[DFT-PBE] YInN2 in P4/nmm, -0.75% biaxial strain in the (001) plane (remark: doubtful): ε(0) = 56.8
[DFT-r2SCAN] In3Ga3PAs5 in Pmm2, #25, uniaxial strain ε = +1.5% along [001]: calculated band-gap energy = 0.38 eV
[MACE-MPA-0 (machine-learned potential)] CoCu in P-6m2, #187: Voigt–Reuss–Hill shear modulus = 59.21 GPa, E_Hill = 158.4 GPa, single-crystal elastic constant C11 = 278.5 GPa, single-crystal elastic constant C12 = 175.1 GPa, single-crystal elastic constant C13 = 74.32 GPa, single-crystal elastic constant C33 = 273.1 GPa
[SevenNet-l3i5 (machine-learned potential)] NaScRu2O6 in I-42m, #121: average volume per atom = 11.3 Å3/atom
[LAK] Cd4SnSiO8 in C2/m, #12: calculated band-gap energy = 0.99 eV
[DFT-PBEsol] YSc4GaN6 in P4mm, +2% uniaxial strain along [001]: cell parameter a = 3.174 Å, lattice constant c = 13.95 Å, density ρ = 4.992 g/cm³, mean nearest-neighbour distance = 2.158 Å, d_min(N–first shell) = 2.022 Å, largest N–ligand distance in the first coordination shell = 2.589 Å
[DFT (LDA)] ordered Cd0.8Hg0.2Se in I-4m2, #119, ε_biax = +1% in the (100) plane: strain-induced change in total energy = 1.383 meV atom⁻¹, average in-plane normal stress (+ tensile, − compressive) = 0.793 GPa
[DFT-PBE] FeNbS4 in Pm, #6: density of states within about 0.4 eV of the Fermi energy = 0.487 states/eV per atom
[MACE-MPA-0 (machine-learned potential)] AsSbSTe2 in Pm, #6: lowest optical-branch frequency at the BZ center (negative for an imaginary mode) = -78.28 cm⁻¹
[DFT-PBE] Mo2TiN3 in P-6m2, #187: density of states within about 0.2 eV of the Fermi energy = 0.366 states/eV per atom
[DFT-PBEsol] RuFe in Cmmm, #65, under 16 GPa: net magnetic moment μ = 1.53 Bohr magnetons per atom
[DFT-PBE] Cr8PdSi2Sb4 in I-42m, #121: average volume per atom = 15.3 Å3/atom
[DFT-PBE] Pb3TiF10 in Pmmm, #47: formation enthalpy = -2.58 eV per atom
[revPBE+D3(BJ)] CsNaO8I2 in R-3m, #166: average volume per atom = 19.4 Å3/atom
[DFT-r2SCAN] Pb3Zr2TiO9 in Amm2, #38, ε_biax = -3% in the (100) plane: largest Pb–ligand distance in the first coordination shell = 2.728 Å, strain perpendicular to the (100) plane = 2.458 %
[rev-vdW-DF2] WMoSe2Te2 in P-6m2, +2.4% biaxial strain in the (0001) plane (remark: doubtful: the gap is so narrow that the bands may be inverted): me* = 0.66 m0
[DFT-PBEsol] rock-salt magnesium sulfide in Fm-3m, #225, ε_biax = +1.5% in the (111) plane (remark: without LO-TO splitting): maximum zone-center phonon frequency (no LO-TO splitting) = 229 cm⁻¹; vs measured: unstrained MgS (Fm-3m): highest zone-centre phonon 240 cm⁻¹ (infrared spectroscopy)
[DFT-PBE] ZrHfO4 in P-4m2, at 3 GPa: lowest optical-branch frequency at the BZ center (negative for an imaginary mode) = 78.53 cm⁻¹
[DFT-r2SCAN] ordered Mg0.2Cd0.8O in Cm, #8, uniaxial strain ε = +2% along [010]: average volume per atom = 15.3 Å3/atom
[PET-OMAD-S (machine-learned potential)] InGa5N6 in Cm: average volume per atom = 12.0 Å3/atom
[DFT (LDA)] Ge2SSe in P21/m, +1.5% uniaxial strain along [010]: me* = 0.18 m0
[Tersoff (force field)] ordered Si0.5Ge0.5 in Cm, #8: bulk elastic modulus = 86 GPa
[PBE+U] Cd2Ni2OF6 in Fd-3m: cell parameter a = 10.38 Å
[DFT-PBE] Li2MnV3O8 in R3m, #160, uniaxial strain ε = -1% along [0001]: maximum spin magnetic moment on a single atom = 4.121 μ_B, strain-induced change in total energy = 0.608 meV atom⁻¹, uniaxial tensile stress (negative in compression) = -1.587 GPa
[MACE-MPA-0 (machine-learned potential)] ordered PdGe0.5Si0.5 in P4/mmm, #123 (remark: doubtful: it relaxed to a cell whose proportions differ from the given one's by over 8%): lowest optical-branch frequency at the BZ center (negative for an imaginary mode) = -35.89 cm⁻¹
[DFT-r2SCAN] Ba2SrSi6N2O12 in P3, at 12 GPa: me* = 0.59 m0
[DFT-HSE06] chalcopyrite CdSnSb2, ε_biax = +1.5% in the (001) plane (remark: doubtful: the step to a band edge, which was taken from another method's bands, may not hold here): calculated band-gap energy = 0.00 eV
[DFT (LDA)] HfSi2N4 in Pm, #6, uniaxial strain ε = -1% along [010]: calculated band-gap energy = 2.29 eV
[DFT-r2SCAN] AuNaTe4 in P2/c, #13, under 4 GPa: cell parameter a = 9.096 Å, cell parameter along the b axis = 4.388 Å, lattice constant c = 10.03 Å, density ρ = 7.055 g/cm³, mean nearest-neighbour distance = 2.715 Å, d_min(Te–first shell) = 2.650 Å
[DFT-PBEsol] Cs2PdI6 in I4/mmm, +1% biaxial strain in the (001) plane: strain-induced change in total energy = 0.760 meV atom⁻¹, average in-plane normal stress (+ tensile, − compressive) = 0.318 GPa
[DFT-PBEsol] cubic cesium tin chloride: isotropic Poisson ratio (VRH) = 0.324, aggregate compressional wave velocity VP = 3.373 km s⁻¹, polycrystalline shear wave velocity = 1.723 km s⁻¹, Debye characteristic temperature from elastic data = 177.8 K
[DFT-PBE] Hf2ZrMoN4 in P4mm, #99, under 6 GPa: density of states within about 0.2 eV of the Fermi energy = 0.465 states/eV per atom